Simulation summary

PET-MAD-S 1.6 (machine-learned potential) gives monoclinic HfTiGeSi3 (C2) (+2.4% equibiaxial strain in (001)) a V/N of 16 Å³/atom. LAK gives orthorhombic Sn2PbSi (Pmm2) (+0.75% equibiaxial strain in (001)) a V/N of 35 Å³/atom. SevenNet-l3i5 (machine-learned potential) gives monoclinic PdNiAuAg (Cm) a V/N of 16 Å³/atom. PBE+U gives Ba4CoFe8O17 (C2) a V/N of 14 Å³/atom. GFN1-xTB (tight binding) gives wurtzite InP (P63mc) (+1% uniaxial strain along [0001]) a V/N of 27 Å³/atom. As measured, unstrained InP (F-43m) has a volume of 25.03 Å³/atom (diffraction). DFT (PBE) gives trigonal ordered MnS0.5Se0.5 (P3m1) (+0.8% equibiaxial strain in (10-10)) (remark: not the ground state) a V/N of 25 Å³/atom. DFT (PBEsol) predicts that orthorhombic ordered Ge0.125Si0.875 (Amm2) (+1% uniaxial strain parallel to [001]) has a V/N of 21 Å³/atom. DFT (PBE) predicts that cubic ZnTiIr2 (Fm-3m) has a V/N of 14 Å³/atom.